Calculated properties

Q: What does HSE06 give for YIr2O6 in P-31m?
A: The calculated bandgap is 0.81 eV.

Task: estimate the HSE06 result for Be2Ge3O8 in No. 12.
Answer: calculated bandgap 4.08 eV

Q: What does HSE06 give for InNb3Te2I6 in No. 156?
A: The calculated bandgap is 0.81 eV.

Q: What does HSE06 give for PbPtSe3 in No. 62?
A: The calculated bandgap is 0.52 eV.

Task: estimate the HSE06 result for Ag2In2SeS3 in No. 5.
Answer: calculated bandgap 1.35 eV

Q: What does HSE06 give for Cs8Ga27Sb19 in No. 146?
A: The calculated bandgap is 0.95 eV.

Task: estimate the r2SCAN result for YMg9 in No. 166.
Answer: calculated bandgap 0.00 eV

Q: What does HSE06 give for Y2AlTeSeBr3Cl2 in No. 2?
A: The calculated bandgap is 3.58 eV.

Task: estimate the r2SCAN result for Rb10Pt9S14 in No. 194.
Answer: calculated bandgap 1.09 eV

Q: What does r2SCAN give for Ba12Hf6Zr5TiO36 in No. 123?
A: The calculated bandgap is 3.19 eV.

Q: What does HSEsol give for K2V4O10(TeO3) in No. 1?
A: The calculated bandgap is 3.73 eV.

Q: What does r2SCAN give for Tb2Fe12As7 in No. 174 (remark: 4f levels left out)?
A: The calculated bandgap is 0.00 eV.

Task: estimate the r²SCAN+U result for Cs3MoO4 in No. 62.
Answer: calculated bandgap 1.58 eV

Q: What does HSE06 give for Ca2HBr2F in No. 137?
A: The calculated bandgap is 5.48 eV.

Q: What does r²SCAN+rVV10 give for Sc4Ni2Rh2SnTe3 in No. 35?
A: The calculated bandgap is 0.16 eV.

Q: What does G0W0 with spin-orbit coupling give for 2H-MoS2 in No. 194?
A: The calculated bandgap is 1.41 eV.

Q: What does HSE06 give for WMo2O6 in No. 162?
A: The calculated bandgap is 1.20 eV.

Q: What does HSE06 give for ScNbO4 in No. 14?
A: The calculated bandgap is 3.57 eV.
Experiment gives ScNbO4 (P2/c) an optical gap of 4.8 eV (from a fit with excitons, not a Tauc plot, at room temperature, by diffuse reflectance, on a powder).

Task: estimate the HSE06 result for La2CuSbS5 in No. 62.
Answer: calculated bandgap 1.17 eV
Measurements on La2CuSbS5 (Ima2) find a band gap of 2.06 eV.

Task: estimate the r²SCAN+U+rVV10 result for Cr3VO6 in R3.
Answer: calculated bandgap 1.32 eV

Q: What does HSE06 give for B22P3S4 in P-3m1?
A: The calculated bandgap is 3.94 eV.

Q: What does HSE06 give for Rb5TaTl2As4 in No. 62?
A: The calculated bandgap is 2.09 eV.

Q: What does HSE06 give for CAsOF7 in No. 8?
A: The calculated bandgap is 7.39 eV.

Task: estimate the HSE06 result for SiO2 in No. 9.
Answer: calculated bandgap 7.50 eV
Experiment gives SiO2 (phase not stated) a band gap of 9.0 eV (indirect).

Q: What does r2SCAN give for ZrNbSn in No. 139?
A: The calculated bandgap is 0.00 eV.

Task: estimate the GW (G0W0 from r²SCAN) result for Be2AlVO6 in No. 8.
Answer: calculated bandgap 1.76 eV

Q: What does HSE06 give for NbSe2I2 in No. 12?
A: The calculated bandgap is 1.80 eV.

Task: estimate the r²SCAN+U result for BaPb2Co3Ge3O12 in No. 173.
Answer: calculated bandgap 3.31 eV

Q: What does HSE06 give for Al2Ge4O9 in No. 146?
A: The calculated bandgap is 4.49 eV.

Task: estimate the HSE06 result for Ba3Hg3Sb4 in No. 220.
Answer: calculated bandgap 0.40 eV

Task: estimate the HSE06 result for rocksalt ScP.
Answer: calculated bandgap 0.00 eV
When it is measured, the band gap is 1.1 eV.

Q: What does HSE06 give for α-PbO2-type SnO2 in Pbcn?
A: The calculated bandgap is 3.21 eV.
In experiments on SnO2 (Pbcn), the band gap is 3.74 eV (film, optical transmission).